DFT results

Within DFT (PBEsol), monoclinic In<sub>2</sub>Ti<sub>2</sub>O<sub>7</sub> [No. 12] (-1% biaxial strain in the (001) plane) (remark: without LO-TO splitting) is found to have a top zone-centre optical mode of 876 1/cm.

Mo2IrZn [P4/mmm] (on the lattice of Fe2IrZn) was studied in DFT (PBEsol) (remark: without LO-TO splitting), where its top zone-centre optical mode equals 320 1/cm.

Within DFT (r2SCAN), monoclinic CsK<sub>4</sub>H<sub>5</sub> [No. 12] (-1.5% biaxial strain in the (001) plane) (remark: without LO-TO splitting) is found to have a top zone-centre optical mode of 776 1/cm.

Sc3In3GaN7 [R3m] (-1% biaxial strain in the (0001) plane) was studied in DFT (PBEsol) (remark: without LO-TO splitting), where its top zone-centre optical mode equals 647 1/cm.

trigonal W<sub>3</sub>MoS<sub>3</sub>Se<sub>5</sub> [No. 156] (+2% biaxial strain in the (0001) plane, other dimensions held) was studied in rVV10 (remark: without LO-TO splitting), where its top zone-centre optical mode equals 385 1/cm.

orthorhombic ZrNbN<sub>2</sub> [No. 51] was studied in PET-OMat-S (machine-learned potential) (remark: without LO-TO splitting), where its top zone-centre optical mode equals 620 1/cm.

Within DFT (PBEsol), hexagonal Pt<sub>5</sub>In [No. 189] (+1.6% biaxial strain in the (0001) plane) (remark: without LO-TO splitting) is found to have a top zone-centre optical mode of 185 1/cm.

Within HISS, tetragonal Au<sub>2</sub>AgAl [No. 123] (remark: without LO-TO splitting) is found to have a top zone-centre optical mode of 244 1/cm.

Within SOGGA, cubic NaLiO [No. 216] (remark: without LO-TO splitting) is found to have a top zone-centre optical mode of 370 1/cm.

In the lab, MgLa2TiO6 (P21/c) shows a highest zone-centre phonon of 722.2 cm⁻¹ (powder, Raman). rhombohedral MgLa<sub>2</sub>TiO<sub>6</sub> [No. 148] was studied in B3LYP (remark: without LO-TO splitting), where its top zone-centre optical mode equals 717 1/cm.

monoclinic CoPS<sub>4</sub> [No. 12] was studied in r2SCAN+rVV10 (remark: without LO-TO splitting), where its top zone-centre optical mode equals 493 1/cm.

Within PET-OMAD-S (machine-learned potential), Ti3Al [Pmmn] (remark: without LO-TO splitting) is found to have a top zone-centre optical mode of 332 1/cm.